Task: estimate the DFT (PBE) result for SrMg2N2 (P-3m1) (-3.6% biaxial strain in the (0001) plane).
Answer: lowest optical phonon at the zone centre (negative if imaginary) 131.8 cm⁻¹, mean electronic relative permittivity 6.160 and long-wavelength refractive index (mean over directions) 2.482

Q: What does PBE+D3(BJ) give for AlOF (aluminum fluoride oxide) (Pmmn, orthorhombic)?
A: The shear modulus (Hill average) is 56.35 GPa, the Young's modulus (Hill average) is 133.8 GPa and the Poisson's ratio (Hill average) is 0.187.

Task: estimate the DFT (PBEsol) result for PbCoNb (F-43m, cubic).
Answer: volume 18 Å³/atom

Task: estimate the DFT (PBE) result for CuCo (P3m1, trigonal) (-1% (0001) biaxial strain).
Answer: strain normal to the (0001) plane 0.599 %

Q: What does DFT (r2SCAN) give for Ca$_{4}$CI$_{4}$ (I4/mmm, tetragonal) (at a pressure of 3 GPa)?
A: The volume is 28 Å³/atom.

Task: estimate the DFT (PBE) result for ordered WGe$_{0.5}$Si$_{1.5}$ (Amm2, orthorhombic) ([100] axis strained uniaxially by -1%).
Answer: longest distance from W to its first shell of neighbours 2.734 Å and mean transverse strain 0.150 %

Task: estimate the DFT (PBEsol) result for Ni$_{7}$CoSiGe$_{7}$ (Cm, monoclinic) (+1.5% (100) biaxial strain) (remark: doubtful: the average over energy may be far from the value at the Fermi level itself, and can even change the other way).
Answer: density of states within about 0.4 eV of the Fermi level 0.340 states/eV per atom

Q: What does DFT (r2SCAN) give for PtCoBa$_{3}$O$_{6}$ (C2/c, monoclinic)?
A: The computed gap between filled and empty bands at the mesh's k-points, which can be wider than the band gap (0 if under 0.1 eV) is 1.86 eV.

As measured, Ge (Fd-3m) has a Poisson's ratio of 0.26 (diamond, 300 K), a Knoop hardness of 800 kgf/mm² (diamond, 298 K), a longitudinal speed of sound of 5.32 km/s, a transverse speed of sound of 3.1 km/s (293 K) and a Debye temperature of 374 K.
Task: estimate the PBE+D3(BJ) result for diamond-cubic germanium (Fd-3m, cubic).
Answer: Poisson's ratio (Hill average) 0.196, Vickers hardness (empirical estimate) 6.980 GPa, longitudinal speed of sound in a polycrystal 4.872 km/s, transverse speed of sound in a polycrystal 2.997 km/s and elastic Debye temperature 344.1 K

Q: What does DFT (PBEsol) give for half-Heusler IrMnSb (F-43m) (+1.2% uniaxial strain along [001])?
A: The density is 11.14 g/cm³, the mean distance to the nearest neighbour is 2.614 Å, the shortest distance from Sb to its first shell of neighbours is 2.614 Å, the longest distance from Sb to its first shell of neighbours is 2.614 Å and the mean transverse strain is -0.459 %.

Task: estimate the DFT (PBE) result for Ge$_{2}$Sc$_{2}$Te$_{5}$ (Cm, monoclinic).
Answer: formation energy -0.7 eV/atom

Task: estimate the DFT (PBE) result for NbTa$_{2}$TiN$_{4}$ (R3m, rhombohedral) (at a pressure of 4 GPa).
Answer: volume 10 Å³/atom

Experimentally, unstrained Ni3Mn (Pm-3m) has a volume of 11.60 Å³/atom (diffraction).
Task: estimate the DFT (PBEsol) result for L12 Ni$_{3}$Mn (+0.5% (111) biaxial strain).
Answer: volume 11 Å³/atom

Q: What does PBE+U give for Fe$_{3}$NaF$_{10}$ (I-42m, tetragonal)?
A: The lattice constant a is 7.502 Å and the lattice constant c is 10.62 Å.

Q: What does DFT (PBEsol) give for ordered W$_{0.5}$Mo$_{1.5}$N (Imm2, orthorhombic) (-1.5% (001) biaxial strain)?
A: The lattice constant a is 4.118 Å, the lattice constant b is 4.145 Å, the lattice constant c is 8.284 Å, the density is 11.74 g/cm³, the mean distance to the nearest neighbour is 2.079 Å and the shortest distance from W to its first shell of neighbours is 2.079 Å.

Task: estimate the PET-OMat-S (machine-learned potential) result for CuRh (P-6m2, hexagonal).
Answer: shear modulus (Hill average) 69.26 GPa, Young's modulus (Hill average) 184.7 GPa, elastic constant C11 311.1 GPa, elastic constant C12 146.9 GPa, elastic constant C13 114.7 GPa and elastic constant C33 291.9 GPa